According to DFT (r2SCAN), Ba2Cd3O5 in #71 has a shear modulus G of 40 GPa and a Young's modulus of elasticity of 105 GPa.

At the DFT (r2SCAN) level, BaLaZr3Ru2SnSe in P4/nmm shows a shear modulus G of 40 GPa and a Young's modulus of elasticity of 101 GPa.

According to DFT (r2SCAN), CaAg2GeS4 in #121 has a shear modulus G of 10 GPa and a Young's modulus of elasticity of 29 GPa.

According to DFT (r2SCAN), zircon-type HfSiO4 has a shear modulus G of 114 GPa and a Young's modulus of elasticity of 296 GPa. When it is measured, the Young's modulus is 297 GPa (powder, nanoindentation).

According to DFT (r2SCAN), Ta5CN4 in #166 has a shear modulus G of 246 GPa and a Young's modulus of elasticity of 599 GPa.

According to DFT (r2SCAN), GaO in #44 has a shear modulus G of 44 GPa and a Young's modulus of elasticity of 110 GPa.

According to r2SCAN+U, Al3CrO6 in R3 has a shear modulus G of 152 GPa and a Young's modulus of elasticity of 380 GPa.

At the r2SCAN+rVV10 level, Li3IrPd4Cd4In4 in #215 shows a shear modulus G of 33 GPa and a Young's modulus of elasticity of 90 GPa.

At the DFT (r2SCAN) level, Ba24AuIn16P31 in #1 shows a shear modulus G of 21 GPa and a Young's modulus of elasticity of 55 GPa.

According to DFT (r2SCAN), YZr12C8O8 in #166 has a shear modulus G of 97 GPa and a Young's modulus of elasticity of 236 GPa.

At the DFT (r2SCAN) level, Cu2NiSi in #11 shows a shear modulus G of 50 GPa and a Young's modulus of elasticity of 138 GPa.

At the DFT (r2SCAN) level, KMgAl3TiSi2O12 in C2 shows a shear modulus G of 40 GPa and a Young's modulus of elasticity of 101 GPa.

At the r2SCAN+rVV10 level, Sr2Bi2O5 in #62 shows a shear modulus G of 30 GPa and a Young's modulus of elasticity of 76 GPa.

At the r2SCAN+rVV10 level, Cs2RbAl2AsSe3 in Pnma shows a shear modulus G of 11 GPa and a Young's modulus of elasticity of 27 GPa.

According to r2SCAN+rVV10, SrSn3Sb4 in #62 has a shear modulus G of 22 GPa and a Young's modulus of elasticity of 55 GPa.

At the DFT (r2SCAN) level, Rb2HfGeO5 in #63 shows a shear modulus G of 51 GPa and a Young's modulus of elasticity of 134 GPa.